Within r2SCAN+D4, hexagonal perovskite Ta4Ba5O15 is found to have a static k value of 37.2. Experimentally, Ta4Ba5O15 (P-3m1) has a static permittivity of 30.2 (powder, microwave dielectric resonator).